First-principles data

According to PET-MAD-S 1.6 (machine-learned potential), Mo3WN4 (space group P63mc) (-1% biaxial strain in the (0001) plane) has an average volume per atom of 10 Å^3/atom. At the DFT (PBEsol) level, NaK5Se3 (space group P-62m) shows an average volume per atom of 35 Å^3/atom. According to PBE+D3(BJ), HfSSe (space group C2/m) has an average volume per atom of 23 Å^3/atom. At the SevenNet-l3i5 (machine-learned potential) level, NiPt7Ge4Si4 (space group Pm) (+1.5% biaxial strain in the (001) plane) shows an average volume per atom of 16 Å^3/atom. At the PET-OMat-S (machine-learned potential) level, CuCrHfSe4 (space group P2/m) (-1% uniaxial strain along [001]) shows an average volume per atom of 21 Å^3/atom. According to PET-OMat-S (machine-learned potential), SnNiTi2 (space group Ama2) has an average volume per atom of 17 Å^3/atom. According to r2SCAN meta-GGA, Cd2Zn2S3Se (space group R3m) has an average volume per atom of 23 Å^3/atom. At the MACE-MPA-0 (machine-learned potential) level, Ni3CoSi4 (space group R3) (-0.5% biaxial strain in the (0001) plane) shows an average volume per atom of 11 Å^3/atom. According to PBEsol+D3(BJ), Hg3MgGe2Se8 (space group C2) (+1.6% biaxial strain in the (001) plane) has an average volume per atom of 26 Å^3/atom. At the DFT (PBEsol) level, HfTi2Mo3N6 (space group P3m1) (+0.8% biaxial strain in the (0001) plane) shows an average volume per atom of 10 Å^3/atom. At the PET-OMat-S (machine-learned potential) level, rocksalt scandium arsenide shows an average volume per atom of 21 Å^3/atom. Experiment gives ScAs (Fm-3m) a volume of 20.39 Å³/atom (diffraction). At the r2SCAN meta-GGA level, Ta3C2Si (space group P63/mmc) shows an average volume per atom of 13 Å^3/atom. According to PBE+D3, Cd2SeTe (space group C2) has an average volume per atom of 32 Å^3/atom. At the r²SCAN+D3(BJ) level, ZrSi4C5 (space group R3m) shows an average volume per atom of 11 Å^3/atom. According to DFT (PBEsol), Ti3W3Ir2 (space group Pmm2) (+1.2% biaxial strain in the (001) plane) has an average volume per atom of 15 Å^3/atom. At the r2SCAN meta-GGA level, Cu4In3AlO8 (space group P2/m) (at 6 GPa) shows an average volume per atom of 12 Å^3/atom. According to rigid-ion Morse (force field), ZrTiO4 (zirconium titanate) (space group Cmmm) (+0.5% biaxial strain in the (001) plane) has an average volume per atom of 12 Å^3/atom. According to DFT (PBE), LiNa2SbO4 (space group P-6m2) has an average volume per atom of 14 Å^3/atom. According to PET-OMat-S (machine-learned potential), Pb5STe4 (space group I4/mmm) has an average volume per atom of 34 Å^3/atom. According to DFT (PBEsol), FeNiP2Br2 (space group Pm) has an average volume per atom of 17 Å^3/atom. According to PET-OMAD-S (machine-learned potential), zincblende gallium nitride (space group F-43m) has an average volume per atom of 11 Å^3/atom. Measurements on GaN (P63mc) find a volume of 11.52 Å³/atom (diffraction). According to MACE-MPA-0 (machine-learned potential), ZrTiBa2O6 (space group P4/mmm) has an average volume per atom of 14 Å^3/atom. According to PET-OMat-S (machine-learned potential), NiFe2 (space group P-3m1) (+0.75% biaxial strain in the (10-10) plane) has an average volume per atom of 11 Å^3/atom. According to DFT (PBEsol), Ti4HfN5 (space group I4/m) (-1.5% biaxial strain in the (100) plane) has an average volume per atom of 10 Å^3/atom.